DFT results

- Tl3TeI (C2/m): r2SCAN+rVV10 (remark: without LO-TO splitting) highest phonon wavenumber at q = 0 (without LO–TO splitting) 107 cm-1
- CaMg2NBi (P4/mmm, tetragonal): PET-OMAD-S (machine-learned potential) volume 18.9 Å³/atom
- B1 zinc(II) oxide: rev-vdW-DF2 crystallographic density Dx 6.765 g/cc, unit-cell parameter a 4.307 Å; vs lab value: density = 6.91 g/cm³ (rock salt), a = 4.275 Å (rocksalt, powder, 298 K, quenched to 1 bar, X-ray diffraction)
- Zr2CO (R-3m, rhombohedral): PBEsol electronic DOS in a window of about ±0.2 eV centered on the Fermi energy 0.296 states/eV per atom, average band velocity magnitude at EF 6.889 10⁵ m/s, G_VRH 122.6 GPa, VRH Young's modulus 309.3 GPa, elastic constant C11 390.4 GPa, elastic constant C12 133.8 GPa
- ferroelectric LN: PBEsol volume 10.5 Å³/atom; vs lab value: volume = 10.62 Å³/atom (300 K, diffraction)
- Sc2LaNO2 (P-3m1, trigonal): MACE-MPA-0 (machine-learned potential) volume 13.1 Å³/atom
- TaNbCo10 (C2/m): PBEsol electronic DOS in a window of about ±0.4 eV centered on the Fermi energy 1.139 states/eV per atom, electron spin polarization in an energy window around EF -32.54 %, G_VRH 113.9 GPa, VRH Young's modulus 295.5 GPa, maximum phonon frequency at Γ (simulation cell) 282.4 cm-1, highest spin magnetic moment among all atomic sites 1.244 μB
- YRhPtAu (Pmmm): PBEsol volume 17.0 Å³/atom